Computed values

Q: What does r²SCAN+rVV10 give for triclinic GaSiO3 (space group P1)?
A: The volume is 14.4 Å³ per atom.

Q: What does r2SCAN give for tetragonal WRu2 (space group I4_1/amd)?
A: The volume is 14.3 Å³ per atom.

Q: What does r²SCAN+rVV10 give for cubic La3SnO (space group Pm-3m)?
A: The volume is 25.5 Å³ per atom.

Task: estimate the r²SCAN+rVV10 result for monoclinic SrTiGeO5 (space group P2_1/c).
Answer: volume 12.6 Å³ per atom
As measured, it has a volume of 12.75 Å³/atom (diffraction).

Task: estimate the r2SCAN result for cubic Ti6ZnSn (space group Pm-3).
Answer: volume 17.1 Å³ per atom

Task: estimate the r2SCAN result for orthorhombic Tb4Pd4Tl2H (space group Amm2) (nonmagnetic calculation).
Answer: volume 20.4 Å³ per atom

Task: estimate the r2SCAN result for hexagonal MnNi3Ge2 (space group P6_3/mmc).
Answer: volume 12.4 Å³ per atom

Q: What does r2SCAN give for monoclinic Co15AgB16 (space group Cm)?
A: The volume is 7.8 Å³ per atom.

Q: What does r²SCAN+rVV10 give for tetragonal indium(II) selenide (space group I4/mcm)?
A: The volume is 27.3 Å³ per atom.

Task: estimate the HSE06 result for orthorhombic Ca23MgGe4O32 (space group Cmmm).
Answer: volume 13.7 Å³ per atom

Q: What does r²SCAN+rVV10 give for RbSn3As3 (space group Pnma)?
A: The volume is 30.0 Å³ per atom.

Q: What does r²SCAN+rVV10 give for tetragonal CoCd3Zn4Sn8Sb16 (space group I-4)?
A: The volume is 32.0 Å³ per atom.

Q: What does revTPSS give for W3Fe3C (space group Fd-3m)?
A: The volume is 11.7 Å³ per atom.

Q: What does r2SCAN give for cubic MgC (space group Fm-3m)?
A: The volume is 12.4 Å³ per atom.

Q: What does r2SCAN give for tetragonal thallium gallium ditelluride (space group I4/mcm) (nonmagnetic calculation)?
A: The volume is 31.1 Å³ per atom.
As measured, TlGaTe2 (I4/mcm) has a volume of 30.48 Å³/atom (diffraction).

Q: What does r2SCAN give for tetragonal SrNiGa3 (space group I4mm)?
A: The volume is 19.1 Å³ per atom.

Q: What does r2SCAN give for GdNi2Ge2 (space group I4/mmm)?
A: The volume is 16.1 Å³ per atom.

Task: estimate the r2SCAN result for trigonal Pd2TlIn2 (space group P-3m1).
Answer: volume 20.7 Å³ per atom

Q: What does r²SCAN0 give for Sc8MoSi7O28 (space group Cm)?
A: The volume is 11.6 Å³ per atom.

Task: estimate the r²SCAN+rVV10 result for cubic perovskite potassium zinc trifluoride.
Answer: volume 13.1 Å³ per atom
As measured, it has a volume of 13.29 Å³/atom (diffraction).

Task: estimate the r2SCAN result for tetragonal KAg2SbS4 (space group I-42m).
Answer: volume 25.4 Å³ per atom
As measured, it has a volume of 25.01 Å³/atom (diffraction).

Task: estimate the HSE06 result for Ba5(PO4)3Cl (space group P63/m).
Answer: volume 16.9 Å³ per atom
In the lab, it shows a volume of 16.68 Å³/atom (diffraction).

Q: What does r2SCAN give for orthorhombic Sr2Pt3 (space group Cmce)?
A: The volume is 23.2 Å³ per atom.

Task: estimate the r2SCAN result for orthorhombic CaTi5O11 (space group Pnma).
Answer: volume 11.9 Å³ per atom